Simulation summary

With DFT (LDA), we obtain for ordered AlAs₀.₅P₀.₅ (P3m1) a lattice constant a of 3.911 Å, a lattice constant c of 12.86 Å, a density of 3.118 g/cm³, a mean distance to the nearest neighbour of 2.387 Å and a shortest distance between two atoms of 2.365 Å. With rev-vdW-DF2, we obtain for Pt₃SSe₅ (P3m1) a density of states within about 0.4 eV of the Fermi level of 0.243 states/eV per atom. With DFT-PBE, we obtain for La₂ScAlO₆ (R-3) a formation energy of -3.35 eV per atom. Calculations on a (001) film of PbSe (about 9 Å thick, with Ba for the outermost Pb) with WC yield an electron affinity of 2.37 eV. Experimentally, Sb2S1.5Se1.5 (alloy, Pnma) has a band gap of 1.33 eV (nanostructure, optical absorption). Calculations on ordered Sb₂S₁.₅Se₁.₅ (Pmc2₁) with PBE0@PBE yield a theoretical band gap of 1.96 eV. Calculations on the (100) facet of ordered Mg₀.₈Zn₀.₂O (C2/m) (4.3 Å film) with DFT-PBEsol yield an electron affinity of 3.84 eV. Calculations on the (110) facet of rocksalt titanium nitride (7.4 Å film) with DFT-PBE yield a density of states within about 0.2 eV of the Fermi level of 0.509 states/eV per atom. With DFT-r2SCAN, we obtain for a neutral Si monovacancy (site 4 of 4) in Si₈CGe₇ (P1) (32-atom cell) a largest shift of a host atom of 0.492 Å. Calculations on neutral antisite Ti on the W sublattice (next to 4 Nb, 6 Si and 2 W) in TiW₂NbSi₄ (Pmm2) (32-atom cell) with DFT-r2SCAN yield a mean outward shift of the defect site's first shell of neighbours of 0.023 Å and a largest shift of a host atom of 0.060 Å. As measured, BN (cubic, F-43m) has an electron affinity of -0.3 eV. Calculations on a 2D slab of boron nitride (BN) (P-6m2) (1 layer) with DFT-HSE06 yield an electron affinity of 0.95 eV. Calculations on a neutral In vacancy (site 2 of 2) in InGaN2 (P3m1) (32-atom cell, from the pure elements) with PET-OMat-S (machine-learned potential) yield a formation energy of 5.53 eV. Calculations on B₃InP₂As₂ (P1) with DFT-PBEsol yield a density of 4.845 g/cm³, a mean distance to the nearest neighbour of 2.073 Å and a mean distance from In to its 4 nearest neighbours of 2.490 Å. With SevenNet-l3i5 (machine-learned potential), we obtain for InCu₃O₂ (R-3m) (remark: without LO-TO splitting) a highest zone-center phonon frequency of 589 cm⁻¹. With PBE+D3(BJ), we obtain for Cl substituting for Se (site 1 of 6) in Mo2Se3Te (P3m1) (5.56% Cl) a lattice constant a of 3.323 Å, a lattice constant c of 25.88 Å, a mean distance from the doped site to its 3 nearest neighbours of 2.485 Å and a change in volume per atom of -0.648 %. With optB86b-vdW, we obtain for Pt2Mo-type VNi2 (Immm) (remark: doubtful: it includes the strain energy of another functional's geometry) a formation energy of -0.25 eV per atom. Calculations on Se substituting for P (next to 6 Nb) in TaNb5As3P3 (C2) (1 in 9) with DFT-PBEsol yield a lattice constant a of 4.787 Å, a lattice constant b of 11.50 Å, a lattice constant c of 7.544 Å, a mean distance from the doped site to its 6 nearest neighbours of 2.594 Å and a change in volume per atom of 0.586 %. Calculations on H substituting for C in Si4GeC3 (P-43m) (1 in 12) with DFT-PBEsol yield a mean distance from the doped site to its 4 nearest neighbours of 2.231 Å and a change in volume per atom of -0.408 %. Calculations on RuCuAl₄ (P4/mmm) with DFT-PBE (remark: doubtful: it includes the strain energy of another functional's geometry) yield a formation energy of -0.25 eV per atom. Calculations on a neutral Pb vacancy (next to 4 Ge) in PbSiGe2 (P3m1) (32-atom cell) with DFT-r2SCAN yield a mean outward shift of the defect site's first shell of neighbours of -0.613 Å and a largest shift of a host atom of 0.783 Å. With DFT (LDA), we obtain for the (110) facet of chalcopyrite silver indium telluride (4.5 Å film) an ionization potential of 5.59 eV. Calculations on ordered Si₀.₇₅Ge₀.₂₅ (Cc) with DFT-PBE yield a lattice constant a of 9.534 Å, a lattice constant b of 6.759 Å, a lattice constant c of 6.754 Å, a density of 3.377 g/cm³, a mean distance to the nearest neighbour of 2.371 Å and a β of the conventional cell of 134.9 °. Calculations on a neutral Ti monovacancy (next to 3 C and 3 N) in Ti₄C₃N (R-3m) (32-atom cell, from the pure elements) with revPBE (remark: doubtful: it includes the strain energy of another functional's geometry) yield a formation energy of 6.65 eV. Calculations on a sheet of WSTe (R3m) (3 layers) with PBE+D3(BJ) (remark: doubtful) yield a work function of 5.77 eV. With MACE-MPA-0 (machine-learned potential), we obtain for ordered CsBr₀.₅I₀.₅ (P4/mmm) a bulk modulus of 11 GPa. With PET-OMAD-S (machine-learned potential), we obtain for In3AlAs2Sb2 (Cm) a volume of 29.9 Å³ per atom. With DFT-PBE, we obtain for a neutral As monovacancy in NaZnAs (P4/nmm) (24-atom cell, from the pure elements) (remark: doubtful: it includes the strain energy of another functional's geometry) a formation energy of 2.08 eV. With r2SCAN+D4, we obtain for a 2D slab of ordered AlSe₀.₅S₀.₅ (P6₃mc) (2 layers) (remark: doubtful) a mean electron effective mass of 0.53 electron masses. With PET-OMAD-S (machine-learned potential), we obtain for ZrTaMo₂Si₈ (C222) a volume of 14.2 Å³ per atom. With DFT-PBE, we obtain for a neutral Hf monovacancy in Hf₃GeO₈ (P-43m) (24-atom cell) a net spin moment of the cell of 4 μB and a largest spin moment on one atom of 0.473 μB. With TASK, we obtain for N on the S site (site 2 of 4) in SnPtS₄ (P3m1) (25% N) (remark: doubtful: the moment doesn't fit the electron count, so bands are partly filled on this k-mesh) a net spin moment of the cell of 0.500 μB and a largest spin moment on one atom of 0.167 μB. With DFT-r2SCAN, we obtain for Co3Ru (Pm-3m) a density of states within about 0.4 eV of the Fermi level of 0.840 states/eV per atom, a spin polarisation near the Fermi level of -35.37 % and a largest spin moment on one atom of 1.933 μB. When TiCo (Pm-3m) is measured, the formation enthalpy is -82.6 kJ/mol (298 K, direct synthesis calorimetry). With DFT-PBE, we obtain for B2 TiCo a formation energy of -0.40 eV per atom.